formula	space group	functional	remark	result	experiment
CrLuF5	#83	r2SCAN+U	-	volume 19.8 Å³/atom	-
Ba4PbBiO8	Cmmm	r2SCAN meta-GGA	-	density 7.18 g/cm³; energy above competing phases 5 meV/atom; cohesive energy 4.79 eV/atom; states at Fermi level 0.12 per eV per atom	-
PtPdCo2	#123	r2SCAN meta-GGA	-	formation energy -0.05 eV/atom	-
Hg3AsSe4Cl	P63mc	r2SCAN+rVV10	-	formation energy -0.35 eV/atom	-
Ca2BC3N3	#8	r2SCAN+rVV10	-	formation energy -0.37 eV/atom	-
chalcopyrite CuBS2	-	an optimally tuned hybrid (PBE-based, with a spin-orbit correction)	-	calculated excess of the least direct gap over the band gap, by the optimally tuned hybrid 0.00 eV	-
Li2Si2O5	#1	r2SCAN meta-GGA	-	net magnetic moment 0.00 μB/atom	-
Bi2SrBaO6	#8	HSE06 hybrid DFT	-	calculated least direct gap 2.08 eV; density 7.68 g/cm³; energy above competing phases 20 meV/atom	-
BeIr2EuSi	#107	DFT (PBE)	-	shear modulus 70 GPa; Young's modulus 170 GPa	-
Li4PO4F	#9	HSE06 hybrid DFT	-	calculated least direct gap 8.12 eV	-
MnCa3Li5N6	#11	r2SCAN meta-GGA	-	calculated least direct gap 0.69 eV	-
AuBe5-type Cu5Zr	-	r2SCAN meta-GGA	-	volume 13.2 Å³/atom	-
NbFeAg2O6	#146	DFT (PBE)	-	density 6.04 g/cm³; energy above competing phases 35 meV/atom; cohesive energy 4.87 eV/atom	-
PbCs2F6	#164	r2SCAN meta-GGA	-	calculated band gap 4.52 eV	-
Fe6ZrGe6	#191	DFT (PBE)	-	largest atomic moment 2.02 μB; magnetisation 0.00 T; size of the spin polarisation at Fermi level 0.0 %; lead of parallel spins over the best other order -39 meV per magnetic atom	ordered moment 1.96 μB (for Fe, 2 K, powder neutron diffraction)
MoF3	#148	r2SCAN+U	-	density 4.23 g/cm³; energy above competing phases 112 meV/atom	MoF3 (R-3c): density 4.64 g/cm³
InPdCsF6	#216	r2SCAN meta-GGA	-	net magnetic moment 0.00 μB/atom	-
NiSr2LiO6	#166	r2SCAN+U	the magnetic order is undecided	net magnetic moment 0.30 μB/atom	-
HfPbBa2O6	#148	HSE06 hybrid DFT	-	volume 15.0 Å³/atom	-
Be5SiAs2	#119	r2SCAN meta-GGA	-	formation energy 0.00 eV/atom	-
Hf2BiTlO6	#26	r2SCAN meta-GGA	-	net magnetic moment 0.00 μB/atom	-
MnCuAgTe2	#9	r2SCAN meta-GGA	-	largest atomic moment 4.22 μB; magnetisation 0.00 T; lead of parallel spins over the best other order -109 meV per magnetic atom	-
Zr5Te4	#87	DFT (PBE)	-	volume 25.4 Å³/atom	volume 24.74 Å³/atom (293 K, diffraction)
Nb2Rb2O5S	#99	r2SCAN+rVV10	-	formation energy -2.47 eV/atom	-